{"compound": "monoclinic Ga₃InN₃As", "space_group": "No. 8", "system": "+1% biaxial strain in the (010) plane", "method": "DFT-PBEsol", "cell volume per atom [Å³/atom]": 15}
{"compound": "monoclinic HfPbK₂Te₄", "space_group": "No. 10", "method": "r2SCAN+rVV10", "cell volume per atom [Å³/atom]": 35}
{"compound": "CsKAuBi", "space_group": "Ama2", "method": "AM05", "cell volume per atom [Å³/atom]": 40}
{"compound": "hexagonal TiMg", "space_group": "No. 187", "method": "optB88-vdW", "cell volume per atom [Å³/atom]": 19}
{"compound": "trigonal ordered In₀.₅Al₀.₅N", "space_group": "No. 156", "system": "+0.75% uniaxial strain along [0001]", "method": "DFT-r2SCAN", "cell volume per atom [Å³/atom]": 13}
{"compound": "La2CoSn", "space_group": "R3m", "method": "DFT (LDA)", "cell volume per atom [Å³/atom]": 23}
{"compound": "MnCoF6", "space_group": "R-3", "method": "revPBE0", "remark": "not the ground state", "cell volume per atom [Å³/atom]": 13}
{"compound": "BaAg2SiS4", "space_group": "I222", "method": "DFT-PBEsol", "cell volume per atom [Å³/atom]": 22}
{"compound": "orthorhombic Al₄NP₃", "space_group": "No. 38", "method": "MACE-MPA-0 (machine-learned potential)", "cell volume per atom [Å³/atom]": 18}
{"compound": "monoclinic LaAcK₂Te₄", "space_group": "No. 10", "method": "DFT-r2SCAN", "cell volume per atom [Å³/atom]": 41}
{"compound": "hexagonal yttrium orthoaluminate", "space_group": "No. 185", "method": "vdW-DF2", "cell volume per atom [Å³/atom]": 12, "measured": "YAlO3 (P63/mmc): volume 12.34 Å³/atom (diffraction)"}
{"compound": "rhombohedral AlGaIn₃Sb₅", "space_group": "No. 160", "method": "DFT-HSE06", "cell volume per atom [Å³/atom]": 33}